According to PBEsol, the (100) surface of MnPtCu2 [I4/mmm] (3.7 Å film) (remark: doubtful) has a DOS near EF (about ±0.2 eV) of 0.511 states/eV per atom and a spin polarisation in the vicinity of the Fermi level of -32.92 %.

At the MACE-MPA-0 (machine-learned potential) level, YbPtGe [Pnma, no. 62] shows a volume of 19.6 Å³/atom.

At the optB88-vdW+U level, Ca2Zn2S3O [Pmm2, no. 25] shows a harmonic mean of the directional hole effective masses of 0.531 m₀.

At the LDA (VWN) level, D03 Fe3Ge shows a DOS near EF (about ±0.4 eV) of 0.980 states/eV per atom, a spin polarisation in the vicinity of the Fermi level of 4.37 % and a largest single-site spin moment (m_max) of 2.506 μ_B. When Fe3Ge (Pm-3m) is measured, the ordered moment is 2.2 μB (for Fe, by magnetisation measurements).

According to PET-OMat-S (machine-learned potential), the neutral titanium vacancy (V_Ti) (6-fold site) in Ti3ZnC2 [P63/mmc, no. 194] (48-atom cell, from the pure elements) has a formation energy of 7.09 eV.

At the HSE06 level, Mg2PdSn2(001) [I41/amd, no. 141] (14.7 Å film) (remark: doubtful: it includes the strain energy of another functional's geometry) shows a surface energy of 0.80 J m⁻².

At the r2SCAN level, tellurium at the antimony position (Te_Sb) (next to 1 Mo, 1 P and 2 W) in WMoP2Sb2 [Cm, no. 8] (12.5% Te) shows a lattice parameter along the a axis of 12.04 Å, a unit-cell parameter b of 3.293 Å, a unit-cell parameter c of 5.448 Å, a mean dopant-site bond length (CN = 4) of 2.725 Å and a per-atom volume change ΔV/V0 of 0.323 %.

At the MEAM (force field) level, Nb7Fe6 [R-3m, no. 166] shows a bulk modulus K of 183 GPa.

At the r2SCAN level, a slab cut parallel to the (110) plane of HfAgCuIn (about 14 Å thick, with Pd for the outermost Ag) shows a computed electronic band gap of 0.00 eV.

According to r2SCAN, Ag3Sn [Imm2, no. 44] has a DOS near EF (about ±0.2 eV) of 0.286 states/eV per atom and a Fermi velocity averaged over the Fermi surface of 10.12 10⁵ m/s.

According to r2SCAN, LaYLu2O6 [Pmn21, no. 31] has a strong optical absorption onset E_onset at 10 μm⁻¹ of 5.264 eV, an optical reflectivity at a wavelength of 589 nm of 12.77 %, an index of refraction n for 589 nm light of 2.112, an optical constant k at λ = 589 nm of 0.000, an index of refraction n for 193 nm light of 2.647 and an optical constant k at λ = 193 nm of 0.691.

At the HSE06 level, the (100) surface of Cd4HgSeTe4 [Imm2] (6.8 Å film) shows a computed electronic band gap of 2.04 eV.

According to PBEsol, Zr2Al3 [Fdd2, no. 43] has a ΔEf of -0.53 eV per atom. When it is measured, the formation enthalpy is -298 kJ/mol, or -0.6177 eV/atom (orthorhombic Al3Zr2 type (oF40), 298 K, solution calorimetry in liquid Al).

According to DD-PBE0, Pb substituting for Si (site 1 of 2) in two-layer pseudowollastonite (CaSiO3) [C2/c] (1 in 6) has a computed maximum bandgap in the neighbourhood of the Fermi energy of 6.261 eV and a computed E_LUMO − E_HOMO of 6.261 eV.

According to r2SCAN, Ba2CuAuAs2 [C2/m, no. 12] has a mean Cu–neighbor distance (3 nearest neighbors) of 2.499 Å and a mean Au–neighbor distance (3 nearest neighbors) of 2.649 Å.

According to r2SCAN+D3(BJ)-ATM, I substituting for Br in a sheet of C3NH5Br (1 in 4) (remark: doubtful: the cell isn't fully relaxed) has a computed maximum bandgap in the neighbourhood of the Fermi energy of 3.785 eV and a computed E_LUMO − E_HOMO of 3.785 eV.